r²SCAN gives the calcium silver telluride CaAg2Te2 (#164) a calculated energy gap of 1.4 eV.

As measured, CoC2N2S2 (C2/m) at ambient pressure has a band gap of 3.2 eV (powder, diffuse reflectance). PBE0 gives CoC2N2S2 (#12) (at 2 GPa) (remark: doubtful: the run may have ended in a false, metastable or unconverged electronic or spin state) a calculated energy gap of 2.2 eV.

r²SCAN gives LiAuH2 (R-3m) (-2% uniaxial strain along [11-20]) a calculated energy gap of 0.5 eV.

evGW0@PBEsol predicts that Sn2Ge2STe3 (#6) has a calculated energy gap of 0.6 eV.

HSE gives ZrGeO4 (I41/a) (+4.5% biaxial strain in the (001) plane) a calculated energy gap of 5.1 eV.

GGA-PBEsol gives LiScPt (P21/m) a calculated energy gap of 0.0 eV.

optB88-vdW gives Ag2CuAl3 (P3m1) a calculated energy gap of 0.0 eV.

HSE gives La5AgS8 (F-43m) a calculated energy gap of 3.1 eV.

HSE gives SrCs2I3Cl (#71) a calculated energy gap of 4.9 eV.

DFT-LDA gives the magnesium thallium fluoride MgTlF3 (#221) a calculated energy gap of 3.9 eV.

r²SCAN predicts that the aluminum rhodium fluoride AlRhF6 (#148) has a calculated energy gap of 2.4 eV.

rev-vdW-DF2 predicts that BiSc2SbSe2 (#99) has a calculated energy gap of 0.0 eV.

PBEsol+DMFT predicts that the tantalum tungsten molybdenum arsenide TaWMoAs3 (#146) has a calculated energy gap of 0.0 eV.

HSE predicts that the sodium barium arsenide Na4BaAs2 (#166) has a calculated energy gap of 1.2 eV.

DFT-LDA gives the barium ruthenium rhodium germanide Ba2RuRhGe2 (#115) a calculated energy gap of 0.0 eV.

r²SCAN predicts that the silver indium gallium sulfide Ag3InGa2S6 (#12) has a calculated energy gap of 1.4 eV.